In experiments on unstrained AlN (P63mc), the volume is 10.43 Å³/atom (diffraction). AlN in F-43m (+1.5% axial strain in the [111] direction) was studied in PBE+D4, where its mean atomic volume equals 10.5 Å³/atom.